r2SCAN+rVV10 run on ScInO3 (space group R-3) finished: CBM effective mass = 0.45 mₑ
GGA-PBEsol run on Cs3RbO2 (space group Pn-3m) finished: volume per atom = 29 Å³/atom
PET-OMat-S (machine-learned potential) run on ScInGa2B4N8 (space group C2) finished: v_t (polycrystal) = 4.737 km s⁻¹, Debye temperature Θ_D from the average sound velocity = 755.5 K
WC run on InBi (indium bismuthide) (space group P4/nmm), (100) surface plane, slab thickness = 12.2 Å finished: calculated bandgap = 0.0 eV
GGA-PBE run on Nb3W3C5 (space group Cm), B substituting for C (site 1 of 3), 20% B finished: cell length a = 5.413 Å, b = 9.503 Å, cell length c = 5.402 Å, average of the 6 shortest interatomic distances from the doping site = 2.219 Å, per-atom volume change ΔV/V_0 = 1.200 %
PET-OMat-S (machine-learned potential) run on La2Al3Ru (space group R-3m) finished: Hill-averaged shear modulus G_H = 34.41 GPa, Young's modulus E in the Hill approximation = 89.69 GPa, highest phonon frequency at q = 0 for the cell used in the calculation = 286.6 1/cm, energy of mixing ΔE_mix (reference states: LaRu2 and LaAl2, both in space group Fd-3m) = -50.93 meV/atom, ν_H = 0.303, longitudinal wave speed c_L in a polycrystal = 4.481 km s⁻¹
r²SCAN run on CuAl3 (space group C2/m), neutral point defect Al_{Cu}, supercell of 48 atoms finished: mean radial displacement of the defect's first coordination shell (positive outward) = 0.043 Å, maximum change in position of a host atom = 0.070 Å
r²SCAN run on zircon thorium germanate finished: volume per atom = 14 Å³/atom [experimental value: volume 14.24 Å³/atom (diffraction)]